DFT results

* Y<sub>4</sub>Sc<sub>2</sub>InGaN<sub>8</sub> in Cm, (001)-plane biaxial strain: -3.6%, cell clamped out of plane: r2SCAN meta-GGA calculated minimum direct band gap 1.098 eV
* AgCuIn<sub>4</sub> in I422: r2SCAN meta-GGA average volume per atom 20.9 Å^3/atom
* AuBiSe<sub>2</sub> in P3m1, P = 2 GPa: PBE+D3(BJ) density of states within about 0.2 eV of the Fermi energy 0.276 states/eV per atom
* NaBiS<sub>2</sub> in R-3m, +2.25% (0001) biaxial strain: DFT-LDA average volume per atom 23.5 Å^3/atom
* ZrO2 in P42/nmc, at 2.5 GPa: PBE+SOC (remark: doubtful) orientationally averaged effective hole mass (harmonic average) 1.618 m_0
* LiNiO<sub>2</sub> in P4/mmm, (110)-plane biaxial strain: +1.5%, cell clamped out of plane: DFT (PBE) net magnetization 0.08 μ_B/atom
* 1T-TiSe2 in P-3m1, -0.8% biaxial strain in the (0001) plane: DFT-LDA (remark: without LO-TO splitting) highest optical phonon frequency at Γ 312 cm⁻¹
* 4H-SiC in P63mc, at 5 GPa: GFN1-xTB (tight binding) calculated minimum direct band gap 3.126 eV; vs lab value: SiC (3C, F-43m) at ambient pressure: smallest direct gap 5.8 eV (X5v-X1c critical point transition, assigned with band calculation, reflectivity)
* In2Si2O7 in C2/m: vdW-DF-cx calculated VBM–CBM gap 2.55 eV
* Na<sub>3</sub>AsS<sub>4</sub> in I-43m, same cell size and shape as Na<sub>3</sub>PS<sub>4</sub>: HSE06@PBE calculated VBM–CBM gap 2.48 eV
* ErCrTeO6 in P-31c: PBE+U unit-cell edge length a 5.176 Å, lattice parameter c 9.698 Å
* pyrite-type SiO<sub>2</sub>: WC average volume per atom 7.4 Å^3/atom; vs lab value: SiO2 (P3221): volume 12.56 Å³/atom (diffraction)
* WRh in P4/mmm: PET-MAD-S 1.6 (machine-learned potential) c<sub>44</sub> 149.7 GPa, polycrystalline Poisson's ratio ν (Hill average) 0.314, v<sub>L</sub> (polycrystal) 5.190 km/s, polycrystalline shear wave velocity 2.703 km/s, Debye temperature from elastic constants 368.2 K
* MoSiC<sub>2</sub> in P6<sub>3</sub>mc, +2% (0001) biaxial strain: MACE-MPA-0 (machine-learned potential) lowest optical phonon frequency at Γ (imaginary shown as negative) 84.68 cm⁻¹
* NbW in I4<sub>1</sub>/amd: PET-OMat-S (machine-learned potential) energy relative to the Cmmm ordering 0.366 meV per atom
* YAl<sub>2</sub>P in P6<sub>2</sub>22: DFT (PBE) average volume per atom 20.8 Å^3/atom
* AgAuSn in I4/mmm: DFT (PBEsol) unit-cell edge length a 4.102 Å, lattice parameter c 14.06 Å, D<sub>calc</sub> 11.89 g/cm3, average nearest-neighbor distance ⟨d<sub>NN</sub>⟩ 2.769 Å
* CrNbN2 in P-6m2, spins alternating (0001) planes: DFT (PBEsol) average volume per atom 9.3 Å^3/atom
* SnGe<sub>2</sub>Si in Cm, uniaxial strain ∥ [100]: +3%: PET-OMat-S (machine-learned potential) E<sub>strain</sub> 7.225 meV per atom, applied uniaxial stress (σ > 0 for tension) 2.992 GPa
* W4GaTe8 in F-43m: DFT (PBE) ΔE<sub>f</sub> -0.05 eV atom⁻¹
* SnSi<sub>11</sub> in C222: r2SCAN meta-GGA maximum distance from Sn to its first-shell neighbors 2.830 Å
* Nb3W2Mo2 in Fmm2, +1.5% biaxial strain in the (001) plane: LAK density of states within about 0.2 eV of the Fermi energy 0.642 states/eV per atom
* ScLaO<sub>3</sub> in R3c: PET-MAD-S 1.6 (machine-learned potential) average volume per atom 13.4 Å^3/atom; vs lab value: ScLaO3 (Pnma): volume 13.31 Å³/atom (diffraction)
* Y2Mn3Sb3O14 in C2/m: r2SCAN meta-GGA maximum atom-resolved spin moment 4.590 μ_B
* Cu3Au-type La<sub>3</sub>In: r2SCAN meta-GGA B<sub>0</sub> 40 GPa
* cubic GeTe in Fm-3m: DFT (PBEsol) polycrystalline Poisson's ratio ν (Hill average) 0.178, v<sub>L</sub> (polycrystal) 4.279 km/s, polycrystalline shear wave velocity 2.679 km/s, Debye temperature from elastic constants 297.6 K; vs lab value: GeTe (R3m): Poisson's ratio 0.27 (resonant ultrasound spectroscopy at room temperature), longitudinal speed of sound 3.3 km/s (polycrystal, resonant ultrasound spectroscopy), Debye temperature 166 K (calorimetric, low-temperature limit); GeTe (rhombohedral, R3m): transverse speed of sound 1.959 km/s (ceramic, 300 K, ultrasonic flaw detector)
* Mg<sub>3</sub>Zn<sub>2</sub>O<sub>5</sub> in R-3m, -4.5% (0001) biaxial strain: DFT (PBE) calculated minimum direct band gap 2.407 eV
* Ti<sub>3</sub>SiO<sub>8</sub> in P2/m, -1.2% (001) biaxial strain: rigid-ion Morse (force field) average volume per atom 9.8 Å^3/atom
* TaPtS<sub>4</sub> in P2/m: DFT-LDA density of states within about 0.2 eV of the Fermi energy 0.575 states/eV per atom
* Hf<sub>2</sub>ZrSiO<sub>8</sub> in Cmm2: DFT (PBE) ΔE<sub>f</sub> -3.18 eV atom⁻¹
* K<sub>5</sub>NBr<sub>2</sub> in P4/mmm: revPBE average volume per atom 37.0 Å^3/atom
* Al<sub>2</sub>AsSb in R3m: PBE+D3(BJ) calculated minimum direct band gap 0.486 eV